{"formula": "B1 Co1 Re1", "case": "slab model of the (100) surface, about 8 Å thick, with Pd for the outermost Co", "xc": "LDA", "workfunction [eV]": 5.39}
{"formula": "As2 O6 Sr1 (11-20) surface", "sg": "No. 162", "case": "7.4 Å film", "xc": "PBEsol", "surface formation energy [J/m²]": 0.96}
{"formula": "Ge1 Pt2 Si1 Ti2", "sg": "No. 115", "case": "cobalt replacing platinum (CoPt), 1 in 8", "xc": "r2SCAN", "energy of substitution [eV]": 1.52}
{"formula": "S2 Se1 Sn2 Te1", "sg": "No. 156", "case": "neutral selenium vacancy (VSe) (site 2 of 2), 36-atom cell", "xc": "PBE+D3(BJ)", "mean outward displacement of first-shell atoms from the defect site [Å]": 0.069, "maximum host-atom displacement Δr_max [Å]": 0.564}
{"formula": "Se6 Sn2 Ti1", "sg": "No. 12", "xc": "PBE+D3(BJ)", "unit-cell edge length a [Å]": 19.88, "lattice constant b [Å]": 3.728, "cell length c [Å]": 5.828, "theoretical density [g/cm³]": 5.836, "average nearest-neighbor distance [Å]": 2.638, "β angle of the conventional unit cell [°]": 90.63}
{"formula": "Cd2 Te3 Zn1", "sg": "No. 9", "xc": "PBEsol", "formation energy from the elements [eV per atom]": -0.38}
{"formula": "Cu3Zn2Pd", "sg": "P-3m1", "xc": "revPBE", "V/N [Å^3/atom]": 13.7}
{"formula": "La4 O4 Se3", "sg": "No. 38", "experiment": "optical gap 1.9 eV (roughly, at an unstated temperature, by diffuse reflectance)", "xc": "HSE06@PBE", "theoretical maximum gap around the Fermi energy [eV]": 1.725, "theoretical energy gap between occupied and unoccupied states [eV]": 1.725}
{"formula": "B1 Fe1 (0 0 1) surface", "sg": "No. 62", "case": "4.0 Å film", "experiment": "B1 Fe1 (Pnma): work function 3.6 eV", "xc": "PBEsol", "workfunction [eV]": 4.88}
{"formula": "Li2ZrN2", "sg": "P-3m1", "case": "(10-11) surface, 5.0 Å film", "xc": "r2SCAN", "ionization potential [eV]": 2.81}
{"formula": "R8 Ge", "sg": "No. 148", "case": "under +1% of biaxial strain in the (0001) plane", "xc": "PBE", "unit-cell edge length a [Å]": 10.12, "cell length c [Å]": 5.932}
{"formula": "PbO-type FeTe", "case": "2D form, 3 layers", "experiment": "FeTe (P4/nmm): work function 4.43 eV (film, 10 layers, (001) face, UPS)", "xc": "LDA", "workfunction [eV]": 4.42}